compound & space group & functional & remark & V/N [A^3/atom] & measured \\
\hline
InTi$_{4}$GeC$_{2}$ & P$\bar{6}$m2, No. 187 & PBEsol & - & 13.8 & - \\
YSe2 & P-1 & SevenNet-0+D3(BJ) (machine-learned potential) & doubtful: it relaxed to a cell whose proportions differ from the given one's by over 8% & 26.0 & - \\
Zn2HfO4 & C2/m & HSE06 & - & 12.8 & - \\
intermetallic Co$_{3}$Cu$_{2}$ & R$\bar{3}$m, No. 166 & MEAM (force field) & - & 11.5 & - \\
intermetallic BaCu & R$\bar{3}$m, No. 166 & r2SCAN & - & 35.9 & - \\
Nd$_{2}$O$_{2}$S & P$\bar{3}$m1, No. 164 & r2SCAN & doubtful: the cell isn't fully relaxed & 18.3 & volume 18.31 Å³/atom (diffraction) \\
CaPd2GaGe & P4/nmm & PET-OMAD-S (machine-learned potential) & - & 18.3 & - \\
intermetallic Mg$_{3}$NiPd$_{2}$Ga$_{3}$ & P$\bar{6}$2m, No. 189 & SevenNet-0 (machine-learned potential) & - & 16.3 & - \\
titanium vanadium carbide TiVC & R3m, No. 160 & r2SCAN & - & 12.0 & - \\
Sr$_{2}$SCl$_{2}$ & C2/m, No. 12 & PET-OMat-S+D3(BJ) (machine-learned potential) & - & 29.3 & - \\
magnesium lutetium boride MgLu$_{2}$B$_{6}$ & P6/mmm, No. 191 & PBEsol & - & 10.5 & - \\
cesium aluminum gallium hydride Cs$_{4}$AlGa$_{3}$H$_{8}$ & Cm, No. 8 & r2SCAN & - & 22.8 & - \\